zincblende cadmium(II) sulfide, [111] axis strained uniaxially by +3.6% | Stillinger-Weber (force field) | cell volume per atom 25.4 A^3/atom; vs expt.: unstrained CdS (F-43m): volume 24.81 Å³/atom (diffraction)
TiN (titanium(III) nitride) in Fm-3m, #225, in the unit cell of HfN | PBE | C44 128.3 GPa | νH 0.153 | longitudinal wave velocity of the polycrystalline aggregate 7.254 km/s | transverse sound velocity vt of the polycrystalline aggregate 4.642 km/s | elastic Debye temperature θD 666.8 K; vs expt.: unstrained TiN (B1, Fm-3m): Debye temperature 636 K (calorimetric, computed per mole of metal atoms, not per mole of all atoms, low-temperature specific heat); unstrained TiN (Fm-3m): Poisson's ratio 0.25, longitudinal speed of sound 9.4 km/s (Brillouin scattering), transverse speed of sound 5.72 km/s (Brillouin scattering); unstrained TiN (cubic, Fm-3m): C44 170 GPa
rock-salt SrTe in Fm-3m, -3% uniaxial strain along [001] | PET-MAD-S 1.6+D3(BJ) (machine-learned potential) | cell volume per atom 35.9 A^3/atom
Al3N2P in Imm2, #44 | r²SCAN | ΔHf -1.15 eV per atom
Li3Sb (trilithium antimonide) in Fm-3m, #225, +1.6% biaxial strain parallel to (001), zero out-of-plane strain | CHGNet 0.3.0 (machine-learned potential) | strain energy 1.436 meV per atom | average of the two in-plane principal stresses (tension taken as positive) 0.862 GPa
NiAs-type SnCu | SCAN | ΔHf -0.02 eV per atom
BaCu2Se2 in I4/mmm, -1% biaxial strain in the (001) plane | r²SCAN | strain energy 1.546 meV per atom | average of the two in-plane principal stresses (tension taken as positive) -1.065 GPa
cubic perovskite potassium trifluoromagnesate, at 6 GPa | PBEsol | computed minimum vertical band gap 7.982 eV